Calculated properties

compound	symmetry	case	functional	remark	result	lab value
Ba2CN2Br2	C2/m	-	DFT (LDA)	doubtful	directionally averaged hole effective mass (harmonic mean) 2.052 m_0	-
AlNiCo2NbTi	C2/m	-	DFT-r2SCAN	doubtful: the cell and its end members may not have kept one structure	Ti2Co2NiAl–Nb2Co2NiAl mixing energy (Cmmm endmembers as reference) 29.53 meV/atom	-
NbRu3Al2	Cmmm	-	DFT-PBEsol	-	electrical resistivity at 300 K 9.4 μΩ cm	-
OsC4O4	Ibam	-	r²SCAN+rVV10	-	enthalpy of formation -0.72 eV/atom	-
AuNbTa2	P4/mmm	-	PET-MAD-S 1.6 (machine-learned potential)	-	Voigt–Reuss–Hill shear modulus 57.06 GPa; isotropic Young's modulus in the Voigt–Reuss–Hill (VRH) scheme 153.5 GPa; C11 208.9 GPa; C12 159.0 GPa; C13 125.1 GPa; C33 246.4 GPa	-
beta-indium(II) selenide	-	uniaxial [1-100] strain of +2%, laterally clamped	rVV10	-	strain energy Es 2.193 meV/atom; uniaxial stress (tension positive) 1.131 GPa	-
SnHfTe4	C2/m	-	DFT-r2SCAN	doubtful	density of states within about 0.2 eV of the Fermi energy 0.374 states/eV per atom	-
In2Mg6N	Fm-3m	-	MS0	-	cell volume per atom 19.2 Å³/atom	-
silver orthothiophosphate	P-43m	-	PET-MAD-S 1.6 (machine-learned potential)	-	cell volume per atom 21.9 Å³/atom	Ag3PS4 (Pmn21): volume 21.32 Å³/atom (diffraction)
MgAuZn2Se4	I-42m	-	DFT-r2SCAN	without LO-TO splitting	ω_max(Γ) 290 cm⁻¹	-
SnPAsO6	P312	-	HISS	-	calculated lowest direct bandgap 4.763 eV; directionally averaged hole effective mass (harmonic mean) 0.527 m_0; Voigt–Reuss–Hill shear modulus 71.41 GPa; isotropic Young's modulus in the Voigt–Reuss–Hill (VRH) scheme 185.9 GPa; C11 361.1 GPa; C12 138.1 GPa	-
Li2HgI4	I-42m	at 0.5 GPa	r²SCAN+rVV10	-	cell volume per atom 34.4 Å³/atom	-